Calculated properties

formula & symmetry & case & theory & remark & volume [Å³/atom] & measured \\
\hline
VCo5Ga6 & Immm & +3% biaxial strain in the (010) plane & SevenNet-l3i5 (machine-learned potential) & - & 12.5 & - \\
Cs$_{2}$PdBi$_{2}$ & Cmcm, No. 63 & - & HSE06 & - & 42.4 & - \\
KIn6 & Pm-3m & - & PBEsol & - & 46.1 & - \\
CdZn$_{4}$S$_{2}$Se$_{3}$ & R3m, No. 160 & (0001) plane strained biaxially by +1.2% & PET-OMat-S (machine-learned potential) & - & 23.8 & - \\
Cs$_{2}$NaZnF$_{6}$ & Fm-3m, No. 225 & - & PET-MAD-S 1.6 (machine-learned potential) & - & 16.4 & - \\
FePdS$_{2}$ & P-6m2, No. 187 & at p = 8 GPa & HISS & doubtful & 15.7 & - \\
NbMoTe4 & Amm2 & - & r2SCAN+rVV10 & - & 26.5 & - \\
Ag$_{3}$Hg & Pm-3m, No. 221 & - & vdW-DF3-opt2 & - & 18.2 & - \\
Nb$_{4}$MnCrB$_{4}$ & P4/m, No. 83 & - & PBEsol & - & 11.1 & - \\
Sr$_{3}$Mg$_{2}$Bi$_{4}$ & C2/m, No. 12 & - & r2SCAN & - & 33.9 & - \\
TiRuSi & Pnma, No. 62 & - & r2SCAN & - & 14.4 & TiRuSi (Ima2): volume 14.16 Å³/atom (diffraction) \\
AlGaP$_{2}$Te$_{4}$Se$_{4}$ & P1, No. 1 & +0.5% uniaxial strain parallel to [100] & r2SCAN & - & 30.6 & - \\